Pb$_2$TiTaO$_6$ (No. 123), +1% strain along the [100] axis, no transverse cell relaxation by LDA (remark: doubtful) => magnetic moment 0.0 μ_B/atom
VZrC$_2$ (No. 123), lattice parameters set to HfZrC$_2$ values by PBEsol => magnetic moment 0.0 μ_B/atom
FePdB (No. 46) by LDA => magnetic moment 0.8 μ_B/atom
Mg$_4$OsN$_4$ (No. 215) by r2SCAN (remark: doubtful) => magnetic moment 0.2 μ_B/atom
alpha-NaVO$_2$, (001)-plane biaxial strain: +3% by PBEsol (remark: not the ground state) => magnetic moment 0.5 μ_B/atom
CoPtNi (No. 44) by PBEsol => magnetic moment 0.9 μ_B/atom
NaFeAsO$_4$ (No. 148) by r2SCAN => magnetic moment 0.6 μ_B/atom
ScV$_3$As$_5$ (No. 189), at 4 gigapascals by PBEsol => magnetic moment 0.2 μ_B/atom
Cr$_3$MnS$_4$ (No. 10) by PBEsol (remark: not the ground state) => magnetic moment 1.3 μ_B/atom
Fe$_3$Pt$_2$Ni (No. 123) by PBEsol (remark: not the ground state) => magnetic moment 1.7 μ_B/atom
Eu$_2$Pt$_2$Sn (No. 127) by PBE+U => magnetic moment 2.8 μ_B/atom
rhombohedral MnNiC2O6 (R-3, no. 148), fixed CoNiC2O6 cell by PBE => magnetic moment 0.3 μ_B/atom
VNbTe$_4$ (No. 187) by PBE+D3(BJ) => magnetic moment 0.1 μ_B/atom
MoFeIr$_2$B$_2$ (No. 31), (010)-plane biaxial strain: +2% by PW91 => magnetic moment 0.4 μ_B/atom
FeNi2 (Cmmm) by PBE => magnetic moment 1.4 μ_B/atom [expt.: FeNi2 (alloy, Fm-3m): saturation moment per atom = 1.444 μB (2 K, SQUID)]
CrHf$_4$NbN$_6$ (No. 164) by HSEsol => magnetic moment 0.2 μ_B/atom
kappa-Fe3AlC (Pm-3m) by r2SCAN => magnetic moment 1.0 μ_B/atom
spinel CuCrTiS$_4$ (No. 74) by PBEsol => magnetic moment 0.4 μ_B/atom
YFe$_2$SiC (No. 63) by PBE => magnetic moment 0.0 μ_B/atom
Fe$_3$Co$_2$ (No. 69) by PBEsol => magnetic moment 2.1 μ_B/atom
FePd$_2$Pt (No. 47) by r2SCAN => magnetic moment 1.0 μ_B/atom
ordered Sc$_{0.5}$In$_{0.5}$Co$_3$N (No. 123) by RPBE => magnetic moment 0.5 μ_B/atom
Mn2OSe (P-4m2) by PBEsol => magnetic moment 0.0 μ_B/atom
Sr$_2$TiRuO$_6$ (No. 123) by PBE (remark: doubtful) => magnetic moment 0.1 μ_B/atom
cubic SrRuO$_3$ by r2SCAN => magnetic moment 0.4 μ_B/atom [expt.: SrRuO3 (Pnma): net moment = 0.324 μB/atom (roughly, extrapolated to 0 K, by SQUID magnetometry, on a single crystal)]
LuVAg (No. 42), lattice parameters set to LuVCd values by PBE => magnetic moment 0.0 μ_B/atom
V$_2$Pt$_3$SSe$_9$ (No. 156), shear strain of +1.5% between the [0001] and [1$\bar{1}$00] directions by PBE+D3(BJ) => magnetic moment 0.2 μ_B/atom
FeCo2B (Pnma) by PBEsol => magnetic moment 1.1 μ_B/atom
CdMnTe$_2$ (No. 156), lattice parameters set to CdZnTe$_2$ values by PBEsol => magnetic moment 1.2 μ_B/atom
IrNi$_2$ (No. 140) by r2SCAN => magnetic moment 0.6 μ_B/atom
CuZn$_2$O$_3$ (No. 146), at 5 gigapascals by PBEsol => magnetic moment 0.1 μ_B/atom
Cu2CoSnSe4 (I-42m), +2.4% biaxial strain in the (110) plane, other dimensions held by PBEsol => magnetic moment 0.3 μ_B/atom